DFT results

| crystal | space group | system | method | remark | result | experimental value |
|---|---|---|---|---|---|---|
| MoIr | P4/mmm, tetragonal | - | GGA-PBEsol | - | volume 15 Å³/atom | MoIr (Pmma): volume 14.64 Å³/atom (diffraction) |
| PbCO2Cl | C2/m, monoclinic | +2% biaxial strain in the (010) plane | r²SCAN | without LO-TO splitting | highest zone-center phonon 1652 cm-1 | - |
| Ti3TaZn2 | P-3m1, trigonal | on the lattice of Ti3TaSn2 | r²SCAN+SOC | - | density of states within about 0.2 eV of the Fermi level 1.337 states/eV per atom | - |
| Rb2PdSe2 | Immm, orthorhombic | - | r²SCAN | - | highest zone-centre vibration of the computed cell 228.8 cm⁻¹ | - |
| TiSiC2 | P3m1, trigonal | - | PET-MAD-S 1.6 (machine-learned potential) | - | elastic constant C44 94.82 GPa; Poisson's ratio (Hill average) 0.280; longitudinal speed of sound in a polycrystal 9.452 km/s; transverse speed of sound in a polycrystal 5.227 km/s; elastic Debye temperature 763.5 K | - |
| K2Na2PbO4 | C2/m | - | TASK | - | electron effective mass 0.68 m_e | - |
| BaScB2O6 | R-3 | - | GGA-PBEsol | without LO-TO splitting | highest zone-center phonon 1264 cm-1 | - |
| Ba3Hf2PbO9 | P-3m1, trigonal | - | HSE | - | calculated smallest direct gap 4.868 eV | - |
| Zn6S2Te3Se | P1, triclinic | - | r²SCAN | - | mean distance from Te to its 4 nearest neighbours 2.625 Å | - |
| LaAuAs | P3m1, trigonal | - | GGA-PBEsol | - | lattice constant a 4.386 Å; lattice constant c 4.154 Å; density 9.858 g/cm³; mean distance to the nearest neighbour 2.759 Å | - |
| CeTaSbO | P4/nmm | - | PBEsol+SOC | - | density of states within about 0.2 eV of the Fermi level 1.582 states/eV per atom; largest spin moment on one atom 0.539 μB; largest orbital moment on one atom, in size 0.700 μB | - |
| scheelite-type gadolinium vanadate | - | - | HSE | - | calculated band gap 4.5 eV | - |
| ZrSn3Te8 | R-3m, rhombohedral | - | MS-B86bl | doubtful: it includes the strain energy of another functional's geometry | formation energy -0.3 eV/atom | - |
| Hf3ZrAl2 | P-3m1 | on the lattice of Hf3NbAl2 | r²SCAN | - | calculated band gap 0.0 eV | - |
| MgCdO2 | R3m, rhombohedral | +1.2% biaxial strain in the (0001) plane | r²SCAN | - | energy relative to the unstrained cell 2.003 meV/atom; mean in-plane stress, positive in tension 2.028 GPa | - |
| SrSbBiO6 | P312, trigonal | - | SevenNet-0 (machine-learned potential) | - | bulk modulus 78 GPa | - |
| Ba2Co3IrAs4 | C222 | - | HSE | - | density of states within about 0.4 eV of the Fermi level 0.340 states/eV per atom; spin polarisation near the Fermi level 34.87 %; largest spin moment on one atom 2.168 μB | - |
| La3NiAg2 | P4/mmm | - | WC | doubtful: it includes the strain energy of another functional's geometry | formation energy -0.2 eV/atom | - |
| In5NP3As | Imm2, orthorhombic | -3% uniaxial strain along [100] | SevenNet-l3i5 (machine-learned potential) | - | energy relative to the unstrained cell 5.690 meV/atom; uniaxial stress, positive in tension -2.435 GPa | - |
| In2Ga3P2As3 | R3m, rhombohedral | - | HSE | doubtful: it includes the strain energy of another functional's geometry | formation energy -0.4 eV/atom | - |
| LaGaSe2 | P21, monoclinic | at 2 GPa | GGA-PBEsol | - | lattice constant a 4.013 Å; lattice constant b 6.767 Å; lattice constant c 7.131 Å; density 6.551 g/cm³; mean distance to the nearest neighbour 2.697 Å; shortest distance from Ga to its first shell of neighbours 2.488 Å | - |
| Cr2S3Se | P3m1, trigonal | at 8 GPa | rVV10 | without LO-TO splitting | highest zone-center phonon 496 cm-1 | - |
| VPtO4 | I41md, tetragonal | - | HSE | not the ground state | formation energy -1.6 eV/atom | - |
| CsLiZnO2 | I-4m2, tetragonal | - | GGA-PBEsol | - | electron effective mass 0.33 m_e | - |